## ZnPrCsTe₃ (Cmcm)
r2SCAN meta-GGA results
volume: 39.0 Å3/atom
measured: volume 37.15 Å³/atom (153 K, diffraction)